First-principles data

formula, space group, case, method, remark, result, observed
tetragonal ordered LaIr2In0.5Ga1.5, "P-4m2, No. 115", "ruthenium incorporated on the iridium sublattice (Ru_{Ir}) (site 1 of 3), dopant: Ru, 12.5%", OFR2, -, mean density of states in a window of roughly ±0.4 eV centred on EF 0.504 states/eV per atom, -
Ti3TaNb, C2/m, -, HISS, -, mean density of states in a window of roughly ±0.2 eV centred on EF 0.776 states/eV per atom, -
tetragonal NbRu3Si2, "P4/mmm, No. 123", "manganese incorporated on the ruthenium sublattice (Mn_{Ru}) (13-fold site), substituted fraction x = 1/12", rev-vdW-DF2, -, mean density of states in a window of roughly ±0.4 eV centred on EF 0.569 states/eV per atom, -
Ti5Ge3, P63/mcm, "Cu substituting for Ge, 1 in 12", HSE, -, ΔE_sub 2.31 eV, -
La2Ni3Ga2, P21/m, "neutral La vacancy (12-fold site), 28-atom cell, from the pure elements", HSE, doubtful: it includes the strain energy of another functional's geometry, formation energy 2.92 eV, -
Ti4Nb3Pd, Pmmm, "neutral Nb vacancy (site 2 of 2), 32-atom cell, from the pure elements", GGA-PBEsol, -, formation energy 1.73 eV, -
CrAl12, Im-3, "(001) surface, 3.7 Å film", rVV10, doubtful, magnetic moment 0.26 μB/atom, -
orthorhombic bismuth selenoiodide, "Pnma, No. 62", -, r²SCAN, -, cell length a 8.962 Å; b 4.259 Å; unit-cell parameter c 11.03 Å; density ρ 6.548 g/cm^3; nearest-neighbor distance averaged over all atoms 2.889 Å; minimum atomic pair distance r_min 2.718 Å, "a = 8.707, b = 4.22, c = 10.584 Å (on the paper's own axes), density 7.16 g/cm³ (298 K, X-ray)"
Ti2Fe4AlGa, Pmma, "Hf substituting for Ti (14-fold site), 12.5% Hf", optB86b-vdW, -, mean density of states in a window of roughly ±0.4 eV centred on EF 1.002 states/eV per atom; spin polarization P close to the Fermi level -34.44 %; net spin magnetisation per cell 5.298 μB; maximum local spin moment 0.868 μB, -
monoclinic GaLa2NiO6, "C2/m, No. 12", "neutral gallium monovacancy (V_{Ga}), 40-atom supercell, referenced to the pure elements", GGA-PBEsol, -, formation energy 3.93 eV, -
tetragonal AlO6Ta2, "P4_2/mnm, No. 136", "(001) slab, film thickness 8.9 Å", HSE, "doubtful: a missing or small moment may come from starting with too little spin, or none", calculated energy band gap 0.00 eV, -
triclinic BF3Na2O4S, "P-1, No. 2", -, GGA-PBEsol, -, cell length a 6.629 Å; b 6.635 Å; unit-cell parameter c 6.661 Å, "a = 6.603, b = 6.633, c = 6.635 Å (powder X-ray diffraction, on the paper's own axes)"